Calculated properties

- GaAl5P3As3 [P3m1], +2% biaxial strain in the (0001) plane: r²SCAN total (electronic + ionic) dielectric constant 10.5
- MoW2O9 [Cmmm, No. 65]: GGA-PBE E_f -2.04 eV/atom
- K2Mn2F7 [Imma, No. 74]: PBE+U lattice parameter a 7.846 Å, lattice parameter b 10.99 Å, c-axis lattice parameter 8.087 Å
- W2Ta [Fmmm], on the lattice of W2Mo: GGA-PBEsol computed Eg 0.00 eV
- Ba2LaAg3O7 [Pmmm, No. 47]: GGA-PBEsol mean atomic volume 15.4 Å³ per atom
- GaAlP2 [P-4m2, No. 115], +1.2% isotropic strain within the (110) plane: GGA-PBEsol (remark: without LO-TO splitting) top zone-centre optical mode 426 cm^-1
- Na2TaNbO6 [Pm]: GGA-PBEsol mean atomic volume 12.3 Å³ per atom
- B2 TiRu [Pm-3m], at 1.5 GPa: PET-OMat-S (machine-learned potential) (remark: without LO-TO splitting) top zone-centre optical mode 218 cm^-1
- AlBN2 [P-6m2, No. 187]: B3PW91 computed Eg 3.88 eV
- Sc2Cd3SnO8 [Cm], +1% uniaxial strain along [001]: revTPSS average electron effective mass 0.29 m_e
- orthorhombic MgSiN2 [Pna21]: MACE-MPA-0+D3(BJ) (machine-learned potential) mean atomic volume 10.6 Å³ per atom
- AlInN2 [P4/mmm]: GW (G₀W₀@PBE) computed direct gap Eg,dir 3.420 eV [experimental value: Al0.5In0.5N (alloy, wurtzite, P63mc): optical gap = 2.56 eV (film, sputtered on sapphire, degenerate n-type 10^20-10^21 cm-3, Burstein-Moss shifted)]
- CuZn5O6 [Cm, No. 8]: GGA-PBE mean atomic volume 12.3 Å³ per atom
- ZrGeSi2O8 [C2, No. 5], -3% isotropic strain within the (100) plane: PW91 computed direct gap Eg,dir 4.468 eV
- Li2TaNbO6 [R-3, No. 148]: PW91 mean atomic volume 10.9 Å³ per atom
- SrAgBi [P6_3/mmc, No. 194]: PET-OMAD-S (machine-learned potential) mean atomic volume 29.0 Å³ per atom [experimental value: volume = 29.10 Å³/atom (diffraction)]
- B4N3P [Pmm2, No. 25]: PBE+D3(BJ) mean atomic volume 10.5 Å³ per atom
- In4GaAl2P7 [R3m, No. 160]: GGA-PBE E_f -0.34 eV/atom
- TaSb2BiO10 [Amm2, No. 38]: GGA-PBEsol mean atomic volume 17.2 Å³ per atom
- SnGe2SiO8 [Pmmm]: rigid-ion Morse (force field) incompressibility 272 GPa
- Bi5SbTe6 [P3m1, No. 156]: GFN1-xTB (tight binding) (remark: without LO-TO splitting) top zone-centre optical mode 203 cm^-1
- HfZr3O8 [P-42m, No. 111]: GGA-PBEsol (remark: doubtful: the result may have an error that comes from the set-up or the analysis) longest Zr–neighbour distance in the first coordination sphere 2.340 Å
- wurtzite gallium antimonide [P6_3mc, No. 186]: GGA-PBEsol mean atomic volume 28.5 Å³ per atom
- NaLiAg2In4S8 [C2, No. 5], +4.5% isotropic strain within the (001) plane: GGA-PBEsol computed Eg 0.89 eV
- tetragonal barium tetrafluorostannate, [110] axis strained by +3%, remaining dimensions unchanged: PBE+D3(BJ) elastic strain energy 2.731 meV atom⁻¹, applied uniaxial stress (σ > 0 for tension) 1.631 GPa
- rutile-type zirconia: HSE06@PBE computed Eg 5.61 eV [experimental value: ZrO2 (phase not stated): band gap = 5.8 eV]
- TiSO5 [Pnma, No. 62], +0.8% isotropic strain within the (100) plane: GGA-PBE mean atomic volume 14.3 Å³ per atom [experimental value: unstrained TiSO5 (Pnma): volume = 12.95 Å³/atom (298 K, diffraction)]
- ZrHfMo2Si4 [Pmm2, No. 25]: optB88-vdW E_f -0.24 eV/atom
- ZnGe2O5 [P-1, No. 2]: SevenNet-0 (machine-learned potential) (remark: without LO-TO splitting) top zone-centre optical mode 795 cm^-1
- Ta2VN3 [P-6, No. 174], [1-100] axis strained uniaxially by +1.6%: PET-OMAD-S (machine-learned potential) mean atomic volume 10.6 Å³ per atom
- CdZn3S4 [Pm, No. 6]: PBE0 computed Eg 3.45 eV [experimental value: Cd0.25Zn0.75S (alloy, P63mc): band gap = 3.2 eV (film, optical absorption)]
- HgAgBrI [P3m1]: PBE+D3(BJ) (remark: doubtful) average DOS within approximately ±0.4 eV of the Fermi level 0.530 states/eV per atom